PBE+D3(BJ) run on ordered MoSSe0.25Te0.75 (space group P3m1) (remark: doubtful: the gap is so narrow that the bands may be crossed or inverted) finished: calculated minimum direct band gap = 0.460 eV
PBEsol run on Co3 Fe1 (space group Pmm2) finished: maximum distance from Co to its first-shell neighbors = 2.483 Å
r2SCAN run on h-BN, biaxially strained by +0.5% in the (0001) plane finished: calculated energy gap = 4.07 eV [measured: unstrained BN (hexagonal, P63/mmc): band gap = 6.4 eV (approximate)]
PET-OMAD-S (machine-learned potential) run on C1 Ge3 Si3 Sn1 (space group Pmm2), biaxially strained by -1.2% in the (001) plane finished: V/N = 18.9 A^3/atom
PBE run on As4 Ba8 H2 O1 (space group I4/mmm), uniaxial strain ε = -0.5% along [001] finished: calculated energy gap = 0.75 eV
MACE-MPA-0 (machine-learned potential) run on Co1 Ir1 Ru1 Ta1 (space group Pmmm) (remark: without LO-TO splitting) finished: maximum zone-center phonon frequency (no LO-TO splitting) = 196 cm^-1
rev-vdW-DF2 run on Mn1 Ni1 S6 Sb2 (space group C2) finished: heat of formation = -0.33 eV per atom
PBE run on Ba1 Mg1 O6 Sr1 Te1 (space group F-43m) finished: calculated minimum direct band gap = 2.104 eV
PBE run on Al2 In1 O6 Sc1 (space group P21/c) finished: B0 = 130 GPa
HSE06@PBE run on ordered MoS0.75Se0.5Te0.75 (space group Pm), biaxially strained by +3% in the (001) plane, cell otherwise fixed (remark: doubtful: the step to a band edge, which was taken from another method's bands, may not hold here) finished: calculated energy gap = 0.89 eV
PBE run on Ag7 In1 O4 (space group R-3m) finished: calculated energy gap = 0.60 eV
EAM (force field) run on Co1 Ta1 (space group P-6m2) finished: V/N = 13.9 A^3/atom
PW91 run on Au9Ag2CuIn3 (space group P3m1) finished: density of states N(E) averaged over approximately EF ± 0.4 eV = 0.326 states/eV per atom
PBEsol run on N-phase NaNbO3 (remark: doubtful) finished: average nearest-neighbor distance ⟨dNN⟩ = 1.983 Å, minimum nearest-neighbour distance for Nb = 1.876 Å
MACE-MPA-0 (machine-learned potential) run on Ba2 O6 Ru1 Ta1 (space group P4/mmm) finished: elastic constant C44 = 79.13 GPa
SevenNet-l3i5 (machine-learned potential) run on Al6 C10 Hf3 Ta3 (space group P-3m1) finished: B0 = 212 GPa
PBE run on Ta3 Ti1 (space group Cmmm) finished: V/N = 18.0 A^3/atom
PBE run on O4 V1 W1 (space group Pmma), uniaxial strain ε = +1% along [100] finished: net magnetic moment μ = 0.22 μB per atom
LDA run on Al1 Mn1 Pt1 Ta1 (space group F-43m) finished: crystal density = 13.59 g/cm3, average nearest-neighbor distance ⟨dNN⟩ = 2.629 Å, unit-cell edge length a = 6.072 Å, mean bond length between the Pt site and its 8 nearest neighbours = 2.629 Å
r2SCAN run on HfCr2Ta3N6 (space group Pmm2), on the lattice of HfTi2Ta3N6 finished: density of states N(E) averaged over approximately EF ± 0.4 eV = 0.360 states/eV per atom, degree of spin polarisation around EF = 11.34 %, highest spin moment of any atom = 2.723 μB
revPBE+SOC run on ordered Ta0.5Nb0.5C (space group C2/m) finished: density of states N(E) averaged over approximately EF ± 0.4 eV = 0.343 states/eV per atom
r2SCAN run on K2 Se3 (space group Cmc21) finished: harmonic average of the effective mass of holes over crystal directions = 1.617 m_0
PBE run on ordered Hf0.25Zr0.25Ti0.5S2 (space group Cmm2), biaxially strained by +2% in the (001) plane finished: unit-cell edge length a = 8.665 Å, b-axis lattice constant = 8.675 Å, cell parameter along the c axis = 7.040 Å, crystal density = 3.903 g/cm3, average nearest-neighbor distance ⟨dNN⟩ = 2.396 Å, shortest S–neighbor distance in the first coordination shell = 2.317 Å
PBE run on Ag2 Co1 Sn1 (space group Pmm2) finished: crystal density = 9.335 g/cm3, average nearest-neighbor distance ⟨dNN⟩ = 2.714 Å, unit-cell edge length a = 4.640 Å, b-axis lattice constant = 5.885 Å, cell parameter along the c axis = 5.126 Å, mean bond length between the Co site and its 12 nearest neighbours = 2.911 Å
TPSS run on Pb1 Se1 Sn1 Te1 (space group R3m), biaxially strained by -3.6% in the (0001) plane finished: strain-induced change in total energy = 17.09 meV/atom, mean in-plane normal stress in the tension-positive convention = -2.418 GPa
LDA run on Si4C3Ge (space group P63mc) finished: V/N = 12.5 A^3/atom
PBEsol run on Hf1 Nb1 S4, ultrathin sheet, uniaxially strained by +2.4% along a shortest lattice vector finished: transverse in-plane strain ε_trans = -0.469 %
PBEsol run on Ni1 W2 (space group Fm-3m), with the lattice vectors of NiCu2 finished: net magnetic moment μ = 0.00 μB per atom
PBE+U run on Ni1 O8 Sr1 V3 (space group R-3m) finished: unit-cell edge length a = 5.914 Å, cell parameter along the c axis = 18.30 Å
MACE-MPA-0 (machine-learned potential) run on ordered Hf0.5Ti0.5NbO4 (space group C222) finished: V/N = 13.1 A^3/atom
PET-OMAD-S (machine-learned potential) run on zinc blende Si0.5Ge0.5, biaxially strained by -2.25% in the (001) plane (remark: without LO-TO splitting) finished: maximum zone-center phonon frequency (no LO-TO splitting) = 419 cm^-1 [measured: Si0.5Ge0.5 (diamond-type random alloy, Fd-3m): highest zone-centre phonon = 490 cm⁻¹ (film, 300 K, Raman scattering)]
r2SCAN run on Ag1 Cu2 Sn1 (space group Pm) finished: density of states N(E) averaged over approximately EF ± 0.2 eV = 0.235 states/eV per atom